Simulation summary

GGA-PBEsol predicts that α-Sn2P2O7 (space group P21/c) (+1.5% biaxial strain in the (001) plane) has a calculated smallest direct gap of 3.347 eV.

AM05 gives a sheet of Ta2GeO2 a work function of 5.04 eV.

Experimentally, CsCdBr3 (P63/mmc) has an optical gap of 4.1 eV (experimental value quoted from earlier work). HSE06@PBE predicts that hexagonal cesium cadmium bromide has a calculated band gap of 4.03 eV.

GGA-PBE predicts that Pt8GeSi7 (space group Pm) (+2.4% biaxial strain in the (001) plane) has a lattice constant a of 6.169 Å, a lattice constant b of 3.723 Å, a lattice constant c of 11.13 Å, a density of 11.89 g/cm³, a mean distance to the nearest neighbour of 2.440 Å and a shortest distance from Si to its first shell of neighbours of 2.412 Å.

GGA-PBEsol gives GaN5Sc2Y2 (space group No. 160) (-2% isotropic strain within the (0001) plane) a strain normal to the (0001) plane of 1.036 %.

rVV10 gives MoS10Sn4 (space group No. 164) (at a pressure of 2 GPa) a lattice constant a of 3.635 Å, a lattice constant c of 28.14 Å, a density of 4.597 g/cm³, a mean distance to the nearest neighbour of 2.572 Å, a shortest distance from Sn to its first shell of neighbours of 2.588 Å and a longest distance from Sn to its first shell of neighbours of 2.588 Å.

LAK gives GePtSiTi (space group No. 26) (+3% isotropic strain within the (001) plane) a calculated band gap of 0.00 eV.

PBE0@PBE predicts that Pb3SO6 (space group P21/m) has a calculated band gap of 4.53 eV.

PBE0@PBE predicts that CaHfO2S (space group No. 123) (at a pressure of 9 GPa) has a calculated smallest direct gap of 4.773 eV.

PET-OMat-S (machine-learned potential) predicts that Au3BiIn2 (space group No. 12) has a volume of 23.3 Å³/atom.

MACE-MPA-0 (machine-learned potential) predicts that AgCo4Rh (space group No. 174) (+1.5% isotropic strain within the (10-10) plane) has an energy relative to the unstrained cell of 4.535 meV/atom and a mean in-plane stress, positive in tension of 3.719 GPa.

PBEsol+D3 predicts that CdS2Zn (space group No. 156) has a hole mass (harmonic mean over directions) of 0.443 m_e.

HSE06@PBE gives Au3Sb4Y3 (space group No. 220) ((001) plane strained biaxially by +2.4%, remaining dimensions unchanged) a calculated smallest direct gap of 1.024 eV.

PBE+D3(BJ) predicts that Re2Se3Te (space group Pmn21) has a volume of 20.1 Å³/atom.

PBE+U gives AgO3RbV (space group No. 63) a lattice constant a of 6.176 Å, a lattice constant b of 11.30 Å and a lattice constant c of 5.579 Å.

GGA-PBE gives Hf4O7S (space group No. 1) (remark: doubtful) a mean electron effective mass of 1.17 m_e.